Computed values

- hexagonal TaSe2 (tantalum(IV) selenide) (space group P-6m2, hexagonal), nanosheet, 1 ML: GAM work function φ 5.23 eV [observed: TaSe2 (P63/mmc): work function 5.5 eV (film, 4 layers, in-situ ultraviolet photoemission)]
- BiSb3S3Te3, Sn incorporated on the Bi sublattice (SnBi) in a sheet, 1 out of 4: PBEsol work function φ 4.99 eV
- Cu2SrBaSi2, (11-20) thin film, thickness ≈ 8 Å: AM05 work function φ 2.72 eV
- GeTe (space group P4/m), (110) surface, 13.8 Å film: vdW-DF3-opt2 (remark: doubtful) work function φ 4.68 eV [observed: GeTe (R3m): work function 4.8 eV (2e+20 carriers per cm³, p-type, from Al-Al2O3-GeTe junction, tunnelling)]
- (100) monoclinic InPt2Y surface (space group P21/m, monoclinic), thickness t = 10.5 Å: PBEsol work function φ 3.67 eV
- Ba2CaReO6 (space group I4/m), (100) surface, 8.8 Å film: optB88-vdW work function φ 3.23 eV
- (010) orthorhombic Al2MoTi surface (space group Imm2, orthorhombic), thickness t = 12.6 Å: WC work function φ 4.03 eV
- (110) tetragonal AlRu2Ta3 surface (space group P4/mmm, tetragonal), thickness t = 6.3 Å: vdW-DF-C09 work function φ 4.28 eV